- SnSiC (P-3m1, #164): PET-OMat-S (machine-learned potential) GH 56.17 GPa, Young's modulus (Voigt–Reuss–Hill average) 139.6 GPa, stiffness matrix element C11 180.2 GPa, stiffness matrix element C12 43.67 GPa, stiffness matrix element C13 36.47 GPa, stiffness matrix element C33 221.9 GPa
- ordered Si0.5Ge0.5O2 (P1, #1): r2SCANh calculated bandgap 6.1 eV
- BaPdZn2 (R3m): hybrid DFT (HSE06) (remark: without LO-TO splitting) highest phonon wavenumber at q = 0 (without LO–TO splitting) 185 cm^-1
- TlGa4AlSb6 (P3m1, #156): PET-OMAD-S (machine-learned potential) (remark: without LO-TO splitting) highest phonon wavenumber at q = 0 (without LO–TO splitting) 316 cm^-1
- Pd2Ag2Al (Fmmm, #69): DFT (r2SCAN) DOS within ~0.4 eV of EF 0.264 states/eV per atom
- Ba3MgC4N8 (R-3m, #166): WC (remark: doubtful: it includes the strain energy of another functional's geometry) mixing energy relative to MgCN2 and BaCN2 in the R-3m structure 73.98 meV per atom
- HfAl3 (Pm-3m, #221), under 12 GPa pressure: DFT (PBEsol) minimum optical phonon frequency ω_min at the Γ point (imaginary modes negative) 229.7 cm^-1
- LiH3SO (C2/m): PBEsol+D3 formation energy per atom -1.0 eV per atom
- V2Al (I4/mmm): DFT (r2SCAN) bulk resistivity at room temperature 28 μΩ cm
- Sr2BN2H (R-3m, #166): HLE17 (remark: doubtful) average electron effective mass 2.78 m_e
- YScInN3 (P2/m, #10): hybrid DFT (HSE06) calculated bandgap 2.1 eV
- LaAuOS (Cmme, #67): DFT-LDA (remark: without LO-TO splitting) highest phonon wavenumber at q = 0 (without LO–TO splitting) 455 cm^-1
- Fe7Al2 (P-3m1, #164): OFR2 magnetic moment 1.7 μB per atom
- SrRhGe3 (I4mm, #107), under 5 GPa pressure: SevenNet-0 (machine-learned potential) atomic volume 20 A^3/atom
- AgCu (P6_3/mmc, #194): hybrid DFT (HSE06) DOS within ~0.2 eV of EF 0.229 states/eV per atom, Fermi velocity averaged over the Fermi surface 10.16 10⁵ m/s
- Mn2CoGa (P4mm, #99): hybrid DFT (HSE06) (remark: doubtful: it relaxed to a cell whose proportions differ from the given one's by over 8%) magnetic moment 2.5 μB per atom [experiment: Mn2CoGa (F-43m): saturation moment per atom = 0.495 μB (polycrystal, 5 K, SQUID)]